inverse spinel magnesium orthostannate [Imma, #74]; PET-MAD-S 1.6 (machine-learned potential); volume 11.5 Å³ per atom
Zn₂BTaAs₄ [I-4, #82]; PBEsol; volume 20.3 Å³ per atom
ordered Sn₀.₂₅Si₀.₂₅Ge₀.₅ [P3m1, #156]; r2SCAN; volume 25.0 Å³ per atom
SnGeSb₄Se₈ [Cm, #8], +0.5% [100] uniaxial strain; PBE; volume 29.3 Å³ per atom
NaYAsBr [R3m]; LDA; volume 25.3 Å³ per atom
Ru4PbSi3 [R3]; MACE-MPA-0 (machine-learned potential); volume 15.0 Å³ per atom
K2MnF6 [P63mc]; PBE+U; volume 15.6 Å³ per atom
strontium zirconium oxide [Amm2, #38]; LDA; volume 13.8 Å³ per atom [measured: SrZrO3 (Pnma): volume 13.79 Å³/atom (diffraction)]